Simulation summary

- CsRb2TaPo4 [I-42m]: DFT (r2SCAN) mean atomic volume 47.9 A^3/atom
- Sr$_{2}$PbO$_{4}$ [No. 11]: DFT-PBEsol mean atomic volume 18.5 A^3/atom [measured: Sr2PbO4 (Pbam): volume = 15.47 Å³/atom (diffraction)]
- Al$_{2}$B$_{3}$As$_{3}$Sb$_{2}$ [No. 44], at 16 GPa: HSE12s mean atomic volume 16.5 A^3/atom
- Cs4KCuO2S [P4/mmm]: DFT (r2SCAN) mean atomic volume 33.6 A^3/atom
- ZrAl2Si [Cmcm]: SCAN+rVV10 mean atomic volume 16.5 A^3/atom
- Cd$_{2}$SeTe [No. 160]: DFT (r2SCAN) mean atomic volume 32.0 A^3/atom
- Ti$_{4}$GaSn [No. 187], -4.5% (11$\bar{2}$0) biaxial strain: DFT-PBEsol mean atomic volume 15.7 A^3/atom
- Zr$_{3}$TiSe$_{8}$ [No. 8]: DFT (r2SCAN) mean atomic volume 23.1 A^3/atom
- CaMn$_{2}$P$_{2}$ [No. 164]: hybrid DFT (HSE06) (remark: doubtful: it relaxed to a cell whose proportions differ from the given one's by over 8%) mean atomic volume 21.1 A^3/atom
- HfMg [No. 129]: hybrid DFT (HSE06) mean atomic volume 22.8 A^3/atom
- Sr$_{3}$Ag$_{2}$Mg$_{2}$P$_{4}$ [No. 164]: PET-OMat-S (machine-learned potential) mean atomic volume 23.7 A^3/atom
- D019 Fe$_{3}$Sn: DFT-PBEsol mean atomic volume 13.2 A^3/atom [measured: volume = 13.98 Å³/atom (diffraction)]